Mn2AlSb (space group P2_1), -1% uniaxial strain along [001] by PBEsol -> calculated band gap 0.0 eV
MnFe2Co2Ni7 (space group Amm2), -2.4% biaxial strain in the (001) plane by PBEsol -> calculated band gap 0.0 eV
WPb2 (space group P6222) by PW91 -> calculated band gap 0.0 eV
AlB5N5P (space group Cm), +2.25% shear strain between [100] and [010] by PBE+D3(BJ) -> calculated band gap 0.0 eV
orthorhombic LaInO3 (space group Pnma), -0.75% uniaxial strain along [010] by PBE -> calculated band gap 2.7 eV
Cs2SeBr6 (space group Fm-3m), +0.5% biaxial strain in the (001) plane by PBE -> calculated band gap 1.5 eV
Cs2PbSnBr6 (space group Fm-3m) by r2SCAN -> calculated band gap 1.3 eV
ordered Ga0.5Al0.5BN2 (space group Cm) by GW (G0W0 from PBE) -> calculated band gap 5.4 eV
Cu3HgC (space group Pm-3m) by PW91 -> calculated band gap 0.0 eV
ordered Sn0.875Si0.125 (space group P3m1), +1.5% biaxial strain in the (10-10) plane by PBE0 -> calculated band gap 0.3 eV
CdCuGe2O4 (space group P4mm) by rev-vdW-DF2 -> calculated band gap 0.0 eV
SnO2 (space group P4_2/nmc) by GW (G0W0 from PBE) -> calculated band gap 2.1 eV; vs experimental value: SnO2 (rutile, P42/mnm): band gap 3.5 eV
ordered Mg0.5Zn0.5O (space group P3m1), +3% biaxial strain in the (0001) plane by GW (G0W0 from PBE) -> calculated band gap 3.4 eV; vs experimental value: Mg0.5Zn0.5O (alloy, P63mc): band gap 4.5 eV (film)
Li8PbO6 (space group R-3), +1.6% uniaxial strain along [0001] by PBE0@PBE -> calculated band gap 4.6 eV
Hf3WGe3Si5 (space group P2), on the lattice of Ti3WGe3Si5 by r2SCAN -> calculated band gap 0.0 eV
PbZnSeTe (space group Fmmm), at 6 GPa by PBE -> calculated band gap 0.0 eV
YAlN2 (space group I4_1/amd), at 9 GPa by LDA -> calculated band gap 1.0 eV
HfW3Mo2N6 (space group C2/m), -2.4% biaxial strain in the (001) plane by PBE -> calculated band gap 0.0 eV
BaCd2P2 (space group P-3m1) by HSE03 -> calculated band gap 1.3 eV; vs experimental value: band gap 1.46 eV (powder, photoluminescence)
TaNbO5 (space group Pm) by HSE06@PBE -> calculated band gap 3.8 eV
Mo3SnS8 (space group Imm2), +2.25% biaxial strain in the (010) plane by LDA -> calculated band gap 0.0 eV
ScCu2 (space group I4/mmm) by r2SCAN+rVV10 -> calculated band gap 0.0 eV
ordered NaTa0.5Nb0.5O3 (space group P4/mmm) by B3LYP -> calculated band gap 3.2 eV
GaAl2 (space group I4/mmm), +1.6% uniaxial strain along [100] by AM05 -> calculated band gap 0.0 eV
ordered Cd0.5Zn0.5Te (space group P-4m2), +2.4% biaxial strain in the (110) plane, other dimensions held by PBEsol -> calculated band gap 0.6 eV
ordered Mg0.5Zn0.5SnO3 (space group R3), on the lattice of CdZnSn2O6 by HSE06 -> calculated band gap 3.2 eV
Sr2CuSbO6 (space group Fm-3m) by r2SCAN -> calculated band gap 0.0 eV
cubic perovskite BaTiO3, +2.4% biaxial strain in the (001) plane, other dimensions held by GW (G0W0 from PBE) -> calculated band gap 2.8 eV; vs experimental value: unstrained BaTiO3 (Pm-3m): band gap 3.41 eV (thermal gap from high-temperature equilibrium conductivity (above 600 C), conductivity minimum vs PO2)
In2SiGeO7 (space group Cm), -1.6% uniaxial strain along [001] by GLLB-SC -> calculated band gap 4.9 eV
Li4MoCrO8 (space group Amm2), -2.4% uniaxial strain along [010] by PBEsol -> calculated band gap 2.7 eV
ordered GeS0.5Te0.5 (space group Cm), +2% biaxial strain in the (001) plane by PBEsol+SOC -> calculated band gap 0.0 eV
ordered Sc0.5In0.25Al0.25N (space group C2/m), +0.8% uniaxial strain along [100] by PBE -> calculated band gap 1.6 eV